Formula & Space group & System & Method & Volume [Å³/atom] & experimental value \\
\hline
Co5Al4Ge & P4/mmm & -0.5% uniaxial strain along [001] & PBEsol & 11.3 & - \\
Ge$_2$Ta & I4/mcm & - & r2SCAN & 18.0 & Ge2Ta (P6222): volume = 15.79 Å³/atom (diffraction) \\